- hcp scandium (P63/mmc): AM05 volume per atom 24 Å3/atom; vs measured: volume 25.00 Å³/atom (diffraction)
- rock-salt niobium carbide: r2SCAN meta-GGA volume per atom 11 Å3/atom; vs measured: volume 11.16 Å³/atom (diffraction)
- rock-salt TaC (Fm-3m), at 7.5 GPa: PET-OMAD-S (machine-learned potential) volume per atom 11 Å3/atom; vs measured: TaC (Fm-3m) at ambient pressure: volume 11.04 Å³/atom (diffraction)
- hexagonal PtSn: PBEsol+SOC volume per atom 20 Å3/atom; vs measured: volume 19.91 Å³/atom (diffraction)